Within PET-OMat-S (machine-learned potential), Ru2Pt (P-6m2) is found to have a V/N of 14.4 Å^3/atom.

V2TiC2N (C2) was studied in SOGGA11, where its V/N equals 9.4 Å^3/atom.

Within SCAN+rVV10, MoCr7 (I4/mmm) (+2% biaxial strain in the (001) plane) is found to have a V/N of 12.0 Å^3/atom.

ordered Hf0.5Zr0.5Se1.5Te0.5 (P3m1) was studied in r2SCAN+D3(BJ), where its V/N equals 26.7 Å^3/atom.

CdAu2SiTe4 (I-4) was studied in DFT-HSE06, where its V/N equals 30.8 Å^3/atom.

Ga2Ca3P4 (C2/c) was studied in DFT-HSE06, where its V/N equals 22.4 Å^3/atom.

Within WC, ordered Ta0.8Nb0.2W (P4/mmm) is found to have a V/N of 16.6 Å^3/atom.

ordered Cd0.75Hg0.25Te (R3m) was studied in DFT-HSE06, where its V/N equals 35.3 Å^3/atom.

InBNP (P3m1) was studied in vdW-DF-cx, where its V/N equals 13.8 Å^3/atom.

ordered Hg0.75Zn0.25S0.5Se0.5 (Cmm2) was studied in DFT-r2SCAN, where its V/N equals 25.9 Å^3/atom.

Within AM05, MoZn6 (Fm-3m) is found to have a V/N of 15.6 Å^3/atom.

RuRb2ClBr5 (I4mm) was studied in DFT-r2SCAN, where its V/N equals 31.7 Å^3/atom.

Within DFT-r2SCAN, In3Sc2LaN6 (P3m1) is found to have a V/N of 13.1 Å^3/atom.

When Sn2Cs2O3 (Pnma) is measured, the volume is 26.63 Å³/atom (diffraction). Within r2SCAN0, Sn2Cs2O3 (R-3m) is found to have a V/N of 25.7 Å^3/atom.

Within LAK, WMo2Cr (F-43m) (-2.25% biaxial strain in the (001) plane) is found to have a V/N of 14.7 Å^3/atom.

Within rVV10, ZrSnSSe3 (P3m1) is found to have a V/N of 25.7 Å^3/atom.

Within OFR2, Au2RhRu (F222) is found to have a V/N of 15.2 Å^3/atom.

Within r2SCAN50, YScSe3 (P21/m) is found to have a V/N of 26.7 Å^3/atom.

When InSb (F-43m) is measured, the volume is 33.98 Å³/atom (diffraction). Within DFT-PBEsol, zinc-blende InSb is found to have a V/N of 34.7 Å^3/atom.

Within MS2, Al2InBN4 (P-42m) is found to have a V/N of 10.2 Å^3/atom.

CoPtO2 (R-3m) was studied in DFT (LDA), where its V/N equals 9.8 Å^3/atom.

InLa2MgN (P4/mmm) was studied in DFT-r2SCAN, where its V/N equals 24.0 Å^3/atom.

HfTiOS (P63mc) was studied in HSEsol+SOC, where its V/N equals 12.7 Å^3/atom.

Within r2SCAN+SOC, PdNbTa (P4/nmm) is found to have a V/N of 16.9 Å^3/atom.